1. ordered In<sub>0.1</sub>Ga<sub>0.1</sub>Al<sub>0.8</sub>As (Cm), +2% isotropic strain within the (100) plane: GFN1-xTB (tight binding) V/N 23 A^3/atom
2. lanthanum nickel rhodium germanide LaNiRhGe<sub>2</sub> (P4/nmm): PBE V/N 18 A^3/atom
3. chromium(VI) oxide (Ama2): optB88-vdW V/N 14 A^3/atom [experimental value: volume 14.71 Å³/atom (diffraction)]
4. cobalt nickel silicide CoNi<sub>4</sub>Si<sub>10</sub> (I4/mmm), +2% isotropic strain within the (001) plane: r2SCAN V/N 13 A^3/atom
5. tantalum mononitride (P6<sub>3</sub>mc): PBE V/N 13 A^3/atom [experimental value: TaN (P6/mmm): volume 11.28 Å³/atom (diffraction)]
6. Sn3GeO8 (Cm): rigid-ion Morse (force field) V/N 13 A^3/atom
7. CuAu-I ordered Ga<sub>0.5</sub>In<sub>0.5</sub>As (P-4m2), pressure: 1.5 GPa: r2SCAN V/N 25 A^3/atom
8. SnPb3Se4 (Cmmm), +0.75% biaxial strain in the (001) plane: CHGNet 0.3.0 (machine-learned potential) V/N 29 A^3/atom
9. intermetallic SrMg (Pm-3m), pressure: 2 GPa: PET-MAD-S 1.6 (machine-learned potential) V/N 34 A^3/atom
10. iridium platinum silicide IrPtSi<sub>2</sub> (P2<sub>1</sub>/m), -3.6% isotropic strain within the (001) plane: PBE V/N 14 A^3/atom
11. CuFeC2O6 (R-3), -0.75% biaxial strain in the (0001) plane: CHGNet 0.3.0 (machine-learned potential) V/N 10 A^3/atom
12. ordered Cd<sub>0.5</sub>Hg<sub>0.5</sub>S (Cm): Stillinger-Weber (force field) V/N 25 A^3/atom
13. iron cobalt boride FeCoB<sub>2</sub> (P2<sub>1</sub>/m): PBEsol V/N 8 A^3/atom
14. ordered BiGa<sub>0.5</sub>Al<sub>0.5</sub>O<sub>3</sub> (P-6m2): PBEsol V/N 13 A^3/atom
15. vanadium(II) sulfide (Cmcm): PET-OMat-S (machine-learned potential) V/N 13 A^3/atom [experimental value: VS (P63/mmc): volume 14.21 Å³/atom (diffraction)]
16. intermetallic PtCo<sub>2</sub>Ni (P3m1), -2.4% [1-100] uniaxial strain: MACE-MPA-0 (machine-learned potential) V/N 12 A^3/atom
17. BAlAsBi (P3m1): PBE V/N 22 A^3/atom
18. ordered PbTe<sub>0.5</sub>S<sub>0.5</sub> (P4/mmm), pressure: 1 GPa: PBE V/N 31 A^3/atom
19. hafnium zirconium niobium nitride Hf<sub>4</sub>ZrNbN<sub>6</sub> (P3m1), -1.5% isotropic strain within the (0001) plane: PBE V/N 11 A^3/atom
20. Mo<sub>2</sub>SbS<sub>2</sub> (P2<sub>1</sub>/m), -1% isotropic strain within the (001) plane: CHGNet 0.3.0 (machine-learned potential) V/N 19 A^3/atom [experimental value: unstrained Mo2SbS2 (P21/m): volume 18.68 Å³/atom (diffraction)]
21. simple cubic arsenic: PBE+D3(BJ) V/N 20 A^3/atom [experimental value: As (R-3m): volume 21.33 Å³/atom (78 K, diffraction)]
22. AlB3N4 (P3m1), -1% biaxial strain in the (11-20) plane: PBE V/N 7 A^3/atom
23. ordered Hg<sub>0.5</sub>Zn<sub>0.5</sub>Se<sub>0.5</sub>Te<sub>0.5</sub> (P3m1): WC V/N 29 A^3/atom
24. 2H-AuAlO<sub>2</sub> (P6<sub>3</sub>/mmc): PBEsol+D3(BJ) V/N 11 A^3/atom
25. AuAlAsCl (R3m): PBE V/N 26 A^3/atom
26. intermetallic Ag<sub>2</sub>Cu<sub>3</sub>NiSn<sub>2</sub> (Amm2), +2% isotropic strain within the (001) plane: CHGNet 0.3.0 (machine-learned potential) V/N 16 A^3/atom
27. indium gallium aluminum phosphide InGaAlP<sub>3</sub> (Cm), +0.75% isotropic strain within the (100) plane: PBE V/N 23 A^3/atom
28. ordered Mg<sub>0.75</sub>Zn<sub>0.25</sub>O (Cm): LDA V/N 11 A^3/atom
29. ordered Mg<sub>0.5</sub>Cd<sub>0.5</sub>Te (I-42d): LDA V/N 32 A^3/atom
30. W4S3Se4Te (Cm), -0.8% uniaxial strain along [010]: PET-OMAD-S+D3(BJ) (machine-learned potential) V/N 19 A^3/atom
31. GaSe (C2/m): SevenNet-0+D3(BJ) (machine-learned potential) V/N 25 A^3/atom [experimental value: GaSe (P63/mmc): volume 24.24 Å³/atom (diffraction)]
32. Hg2STe (P-4m2), +0.5% uniaxial strain along [001]: PBE+D4+SOC V/N 30 A^3/atom